| crystal | symmetry | case | theory | remark | result | observed |
|---|---|---|---|---|---|---|
| Bi$_{4}$SbO$_{4}$I | #12 | - | LDA | - | volume 20.2 Å^3/atom | - |
| β-Co | - | - | r2SCAN | - | near-Fermi-level density of states (DOS, window half-width ≈ 0.2 eV) 0.645 states/eV per atom; average electron speed at the Fermi level 5.397 10⁵ m/s; spin polarization ratio near the Fermi energy -60.73 %; shear modulus (VRH average) 105.2 GPa; polycrystalline Young's modulus (Hill) 270.5 GPa; elastic stiffness constant C$_{11}$ 282.8 GPa | Young's modulus 199.7 GPa (β (fcc), 298 K), C11 225 GPa (298 K); Co (P63/mmc): shear modulus 77.47 GPa (polycrystal, averaged literature data, extrapolated to 0 K with empirical linear temperature law) |
| ordered Si$_{1.5}$Ge$_{0.5}$C | #119 | -3% biaxial strain in the (001) plane | LDA | - | near-Fermi-level density of states (DOS, window half-width ≈ 0.2 eV) 0.234 states/eV per atom; avg. in-plane stress (+ = tension) -7.609 GPa | - |
| CSi$_{7}$ | #146 | +0.8% biaxial strain in the (0001) plane | PET-MAD-S 1.6 (machine-learned potential) | - | E$_{strain}$ 1.321 meV/atom; avg. in-plane stress (+ = tension) 1.629 GPa | - |
| Bi1 Ge1 Sb1 Te4 | - | nanosheet | r2SCAN | doubtful | electron affinity (EA) 4.25 eV | - |
| GeSiO4 | Cmmm | +2% biaxial strain in the (001) plane, other dimensions held | PBEsol | - | calculated E$_{gap}$ 2.61 eV | - |
| ordered ZnS$_{0.5}$Se$_{0.5}$ | #115 | - | PBEsol | - | ΔE (vs. P3m1 phase) -4.21 meV/atom | - |
| GeSc2Se2Te2 | I-4m2 | -3.6% biaxial strain in the (001) plane | LDA | - | volume 23.1 Å^3/atom | - |
| Ca3Hf3Cd2C2 | P-4m2 | +3% biaxial strain in the (001) plane | CHGNet 0.3.0 (machine-learned potential) | - | volume 22.0 Å^3/atom | - |
| Ni$_{2}$Ge | #194 | at 3 GPa | r2SCAN | - | cell length a 3.963 Å; lattice constant c 5.004 Å; mass per unit volume 9.271 g/cm^3; average distance from each atom to its closest neighbor 2.359 Å; shortest Ni–neighbor distance in the first coordination shell 2.288 Å; distance from nickel to the furthest atom in its first coordination sphere 2.608 Å | Ni2Ge (NiAs type, P63/mmc) at ambient pressure: a = 3.95, c = 5.04 Å (composition may deviate from nominal) |
| CoPtPd2Si4 | Pm | - | r2SCAN | - | near-Fermi-level density of states (DOS, window half-width ≈ 0.2 eV) 0.246 states/eV per atom | - |
| CoIn$_{2}$TiO$_{6}$ | #187 | - | LDA | - | E$_{form}$ -2.11 eV atom⁻¹ | - |
| wüstite (FeO) | - | - | PBEsol | - | near-Fermi-level density of states (DOS, window half-width ≈ 0.2 eV) 0.703 states/eV per atom; average electron speed at the Fermi level 3.261 10⁵ m/s; spin polarization ratio near the Fermi energy -62.13 %; highest spin moment of any atom 3.490 μB | ordered moment 4.03 μB (for Fe, for the composition Fe₀.₉₉O, at 8 K, by neutron diffraction, on a powder) |
| ordered Cd$_{0.2}$Zn$_{0.8}$Se | #119 | -1% uniaxial strain along [001] | PBE | - | E$_{strain}$ 0.331 meV/atom; uniaxial stress (tension positive) -0.411 GPa | - |
| B8 BaO | - | +1% biaxial strain in the (0001) plane, other dimensions held | PBE+D3(BJ) | - | E$_{strain}$ 2.050 meV/atom; avg. in-plane stress (+ = tension) 1.664 GPa | - |
| MnFePtNi | #156 | - | PBEsol | doubtful | near-Fermi-level density of states (DOS, window half-width ≈ 0.2 eV) 0.990 states/eV per atom; average electron speed at the Fermi level 3.092 10⁵ m/s; spin polarization ratio near the Fermi energy 9.21 %; highest spin moment of any atom 1.696 μB; direction-averaged ω$_{p}$ 5.472 eV; Drude plasma frequency for light polarized in the basal plane 6.212 eV | - |